DFT results

We ran r²SCAN on CuCd (Pm-3m, cubic) and found that its volume is 15.7 Å³ per atom.
When CaSi (F-43m, cubic) is calculated with GGA-PBE, the volume is 39.4 Å³ per atom. As measured, CaSi (Cmcm) has a volume of 24.22 Å³/atom (diffraction).
We ran LDA on NaBaTiBiO6 (F-43m, cubic) (3 GPa) and found that its volume is 12.6 Å³ per atom.
We ran GGA-PBEsol on Hg2PbSe2Te (Immm) and found that its volume is 26.3 Å³ per atom.
When ordered ZnS0.8Se0.2 (Immm, orthorhombic) is calculated with LDA, the volume is 15.9 Å³ per atom.
When Mn2PCl (Cm, monoclinic) (+2.4% biaxial strain parallel to (001)) is calculated with GGA-PBEsol, the volume is 15.0 Å³ per atom.
When Mo3ReS8 (Pmm2, orthorhombic) (+2% biaxial strain parallel to (010)) is calculated with PBE+D3(BJ), the volume is 17.7 Å³ per atom.
When FeInO3 (R32, rhombohedral) is calculated with GGA-PBEsol, the volume is 11.3 Å³ per atom. Experimentally, FeInO3 (P63/mmc) has a volume of 11.67 Å³/atom (296 K, diffraction).
When Ce2CdHgO6 (R32) (+2.4% biaxial strain in the (11-20) plane) is calculated with CHGNet 0.3.0+D3(BJ) (machine-learned potential), the volume is 15.7 Å³ per atom.
When ordered In0.2Ga0.8Sb (Cm, monoclinic) is calculated with r²SCAN, the volume is 30.1 Å³ per atom.
We ran PET-OMAD-S (machine-learned potential) on TaHfSi2 (Pmmn) and found that its volume is 16.4 Å³ per atom.
We ran PET-OMat-S (machine-learned potential) on Pb2TiNbO6 (P4/mmm, tetragonal) and found that its volume is 13.3 Å³ per atom.
When ordered GaAs0.5Sb0.5 (P-4m2, tetragonal) (2 GPa) is calculated with PET-OMat-S (machine-learned potential), the volume is 25.9 Å³ per atom.
When RuGe (Pm-3m, cubic) (-2.4% [001] uniaxial strain) is calculated with PET-OMat-S (machine-learned potential), the volume is 13.8 Å³ per atom.
We ran GGA-PBE on AlBNP (P3m1, trigonal) and found that its volume is 11.6 Å³ per atom.
We ran LDA on CaNi5 (P6/mmm) (remark: doubtful) and found that its volume is 12.6 Å³ per atom.